Computed values

HSE run on rock-salt CdSe finished: theoretical E_gap = 0.35 eV; vs experiment: CdSe (P63mc): band gap = 1.8 eV (295 K)
r2SCANh run on TiSiC2 in P-4m2, at 3 GPa finished: theoretical E_gap = 1.50 eV
HISS run on AuAg2Zn in P4/mmm, keeping the AuCu2Zn lattice finished: theoretical E_gap = 0.00 eV
r²SCAN run on Y2B in R-3m finished: theoretical E_gap = 0.00 eV
LDA run on AgCd2GaSe4 in I-42m finished: theoretical E_gap = 0.15 eV; vs experiment: AgCd2GaSe4 (Pmn21): band gap = 1.7 eV (293 K, optical absorption edge)
HSE run on hawleyite (CdS), +4.5% shear deformation between [110] and [001] finished: theoretical E_gap = 2.03 eV; vs experiment: unstrained CdS (cubic, F-43m): band gap = 2.5 eV (298 K)
HSE03 run on MgSc2Ga in Fm-3m finished: theoretical E_gap = 0.00 eV
r2SCAN+D3(BJ) run on beta-AuSe, under uniaxial strain of +1% in the [001] direction finished: theoretical E_gap = 0.00 eV; vs experiment: unstrained AuSe (α, C2/m): band gap = 0.6 eV (bulk)
mBEEF run on AgTlSe2 in R-3m finished: theoretical E_gap = 0.00 eV; vs experiment: AgTlSe2 (phase not stated): band gap = 0.72 eV
HSE run on In2S3 in Imm2, under uniaxial strain of +1% in the [100] direction finished: theoretical E_gap = 1.89 eV; vs experiment: unstrained In2S3 (β, I41/amd): band gap = 2.0 eV
HSE run on Y2C electride, under biaxial strain of +1.6% in the (0001) plane finished: theoretical E_gap = 0.00 eV; vs experiment: unstrained Y2C (R-3m): band gap = 0 eV (metallic, no gap)
GGA-PBEsol run on NbCuZn in Cmcm, keeping the NbIrZn lattice finished: theoretical E_gap = 0.00 eV
HSE06+D3 run on PbCl4 in I-42m, pressure: 6 GPa finished: theoretical E_gap = 2.60 eV
PBEsol+DMFT run on TiMnAl2 in P4/mmm finished: theoretical E_gap = 0.00 eV
HSE run on AgMg2GaO4 in I-42m, +2.25% shear deformation between [001] and [100] finished: theoretical E_gap = 2.44 eV
r2SCAN+SOC run on SrLaAgCu in F-43m finished: theoretical E_gap = 0.00 eV